First-principles data

| Crystal | Space group | Case | expt. | Method | Remark | Result |
|---|---|---|---|---|---|---|
| Li2SrO2 | P-3m1 | - | - | PBEsol+D3 | - | calculated direct gap E_g,dir 4.421 eV |
| Fr2K2OBrCl | I4mm | - | - | HSE06 | - | calculated E_gap 2.2 eV |
| Cd4SnSSe4 | R3m | - | - | PET-MAD-S 1.6 (machine-learned potential) | - | ΔE_f -0.6 eV/atom |
| Sr3Sc2Ag2O5Se2 | I4/mmm | - | band gap 2.4 eV (polycrystal, 295 K, diffuse reflectance) | TASK | - | calculated E_gap 2.4 eV |
| InAl3P3Sb | R3m | - | - | PET-OMAD-S (machine-learned potential) | without LO-TO splitting | highest optical phonon frequency at Γ 428 cm^-1 |
| BaZn5 intermetallic | P6/mmm | - | - | PBEsol | - | 300 K lattice-scattering resistivity in the basal plane 19.11 μΩ-cm; phonon-limited electrical resistivity ρ_c at 300 K 157.3 μΩ-cm; EPC constant λ 0.842; electronic MFP λ_e (T = 300 K) 5.617 nm |
| Li2RbPSe3S | Cm | - | - | HSE06 | doubtful: it includes the strain energy of another functional's geometry | mixing enthalpy with respect to I-42m Li2RbPS4 and I-42m Li2RbPSe4 2.638 meV per atom |
| AlBN2 | Cm | +1% (010) biaxial strain, out-of-plane dimension fixed | - | SCAN+rVV10 | - | strain energy 2.586 meV per atom; average in-plane normal stress (+ tensile, − compressive) 5.352 GPa |
| In3GaAs4 (indium gallium arsenide) | P-4m2 | - | - | PBEsol | - | cell volume per atom 27 Å^3/atom |
| RhAuCu4 intermetallic | F-43m | - | - | LAK | - | electronic density of states near the Fermi level (within about 0.2 eV) 0.413 states/eV per atom |
| Ba2SiS4 (barium thiosilicate) | P2_1/m | - | - | PBEsol | without LO-TO splitting | highest optical phonon frequency at Γ 529 cm^-1 |
| half-Heusler HfPtGe | - | (111) plane strained biaxially by +2.4% | - | r2SCAN | - | strain energy 19.88 meV per atom; average in-plane normal stress (+ tensile, − compressive) 6.795 GPa |